Simulation summary

DFT (r2SCAN) predicts that PtGe3O8 [P-421m, #113] has an energy above the convex hull of competing phases of 2 meV atom⁻¹ and an E_coh per atom of 4.86 eV/atom.
hybrid DFT (HSE06) predicts that CsTlTi2O5 [Cm] has a cell volume per atom of 17.8 A^3/atom.
r2SCAN+rVV10 predicts that CsCl-type tin monotelluride has a cell volume per atom of 28.6 A^3/atom. Experiment gives SnTe (Fm-3m) a volume of 31.11 Å³/atom (diffraction).
DFT (r2SCAN) gives BeTeO4 [I-4, #82] a cell volume per atom of 14.8 A^3/atom.
DFT (r2SCAN) predicts that CaSn(PO4)2(101) surface [C2/m, #12] has a valence band maximum below the vacuum level of 7.61 eV.
DFT (r2SCAN) predicts that Ba3ZrTi2N6 [Pmmn, #59] has a compression modulus of 110 GPa.
DFT (r2SCAN) gives Hf2WSi2 [P4/mbm, #127] an average formation energy E_f for a vacancy set of 2.73 eV.
DFT (r2SCAN) predicts that Ti6NiCd2 [I4/mmm] has a cell volume per atom of 17.0 A^3/atom.
r2SCAN+rVV10 predicts that MnCr6Hf4VO32 [Cm] has a magnetic moment per atom of 0.00 Bohr magnetons per atom.
r2SCAN+rVV10 predicts that BaSi(PO4)N [P3221] has a theoretical density of 3.98 g/cc, an energy above the convex hull of competing phases of 140 meV atom⁻¹ and an E_coh per atom of 5.90 eV/atom.
DFT (r2SCAN) predicts that the (011) surface of LiTl3Ag2Mg2Hg2S10 [C222] has a valence band maximum below the vacuum level of 5.92 eV.
DFT (r2SCAN) predicts that IrV2O6 [P42/mnm, #136] has a magnetic moment per atom of 0.11 Bohr magnetons per atom.
r2SCAN+rVV10 gives MoCuCd6As16 [I222, #23] an elastic shear modulus of 18 GPa and a modulus of elasticity in tension of 49 GPa.
hybrid DFT (HSE06) gives LiZnCl3 [R-3, #148] a calculated E_g of 5.84 eV.
r2SCAN+rVV10 predicts that Na2La2Th5 [P-3m1, #164] has a formation energy per atom of 0.02 eV/atom.
DFT (r2SCAN) predicts that Ba2CrS4 [I4/mmm, #139] has a formation energy per atom of -1.68 eV/atom.